Crystal	Symmetry	System	observed	Method	Remark	Result
BiPCr$_{2}$O$_{6}$	R3	-	-	PBE	not the ground state	electron effective mass 1.81 mₑ
PbSi$_{5}$C$_{3}$Ge$_{3}$	P3m1	-	-	PET-OMat-S (machine-learned potential)	without LO-TO splitting	highest optical phonon frequency at Γ 776 cm⁻¹
ScCa$_{2}$PO$_{6}$	I4/m	-	-	PBE	doubtful: it includes the strain energy of another functional's geometry	formation energy per atom -2.81 eV per atom
calcite-type CrBO$_{3}$	-	-	-	LDA+U	-	largest atomic spin magnetic moment 2.848 Bohr magnetons
PdCo$_{5}$Fe$_{6}$	Pmmm	-	-	SevenNet-l3i5 (machine-learned potential)	without LO-TO splitting	highest optical phonon frequency at Γ 323 cm⁻¹
NiRbCl$_{3}$	P6$_{3}$/mmc	ε$_{biax}$ = -3% in the (0001) plane	unstrained NiRbCl3 (P63/mmc): volume = 24.74 Å³/atom (diffraction)	PET-OMat-S (machine-learned potential)	-	volume per atom 24.4 Å^3/atom
RuCoSc$_{2}$O$_{6}$	C2/m	-	-	LDA	-	average DOS within approximately ±0.2 eV of the Fermi level 0.519 states/eV per atom; spin polarization near the Fermi level -83.16 %; largest atomic spin magnetic moment 1.353 Bohr magnetons
WFeSr$_{3}$O$_{7}$	I4mm	-	-	PBE	-	formation energy per atom -2.39 eV per atom
SnSi$_{4}$C$_{5}$	P3m1	ε$_{biax}$ = -3.6% in the (0001) plane	-	PET-OMat-S (machine-learned potential)	-	min. optical phonon freq. at Γ (imag. as negative) 112.3 cm⁻¹
HfMo2N3	C2/m	-0.8% uniaxial strain along [010]	-	PET-OMat-S (machine-learned potential)	-	volume per atom 10.7 Å^3/atom
Al$_{4}$PAs$_{2}$Sb	R3m	uniaxial strain ε = +0.5% along [0001]	-	GFN1-xTB (tight binding)	-	strain energy per atom 0.186 meV/atom; uniaxial stress σ (positive in tension) 0.522 GPa
GaScN$_{2}$	R$\bar{3}$m	-	-	PBE0	-	theoretical band gap E$_{g}$ 3.40 eV
SnRu$_{2}$SeS$_{2}$	Pc	uniaxial strain ε = +1% along [010]	-	PET-MAD-S 1.6 (machine-learned potential)	-	volume per atom 18.0 Å^3/atom
sinoite (Si$_{2}$N$_{2}$O)	-	-	volume = 11.76 Å³/atom (diffraction)	PET-OMat-S (machine-learned potential)	-	volume per atom 12.2 Å^3/atom
NiCoFe$_{2}$	P4/mmm	ε$_{biax}$ = +2% in the (001) plane	-	EAM (force field)	-	volume per atom 11.5 Å^3/atom
ZnCdGe$_{2}$O$_{6}$	R3	keeping the CdZnSn$_{2}$O$_{6}$ lattice	-	HSE06@PBE	-	theoretical band gap E$_{g}$ 2.37 eV
SnAuMgAg	F$\bar{4}$3m	at p = 1.5 GPa	-	SevenNet-0 (machine-learned potential)	-	volume per atom 19.6 Å^3/atom
indium gallium aluminum phosphide In$_{4}$GaAlP$_{6}$	No. 156	-	-	RPBE	doubtful: it includes the strain energy of another functional's geometry	formation energy per atom -0.28 eV per atom
AlScO$_{3}$	R3c	ε$_{biax}$ = +1.6% in the (0001) plane	-	r2SCAN	-	theoretical band gap E$_{g}$ 5.20 eV
NbLiO$_{2}$S	Cc	ε$_{biax}$ = +1.5% in the (001) plane	-	SevenNet-0 (machine-learned potential)	-	strain energy per atom 1.797 meV/atom; direction-averaged in-plane stress σ$_{ip}$ (positive for tension) 1.337 GPa
ZrHfSrBaO$_{6}$	Pmmm	uniaxial strain ε = -0.5% along [001]	-	LDA	doubtful	hole conductivity effective mass (directional harmonic mean) 1.189 mₑ
Zn$_{3}$CdS$_{4}$	P3m1	+2% biaxial strain in (0001), no Poisson relaxation	Cd0.25Zn0.75S (alloy, P63mc): band gap = 3.2 eV (film, optical absorption)	PW91	-	theoretical band gap E$_{g}$ 1.55 eV
GaBSb2	P-4m2	-	-	r2SCAN	without LO-TO splitting	highest optical phonon frequency at Γ 527 cm⁻¹
ZrNBr	-	nanosheet, biaxially strained in plane by -1%	-	PBEsol	-	ionization energy 6.20 eV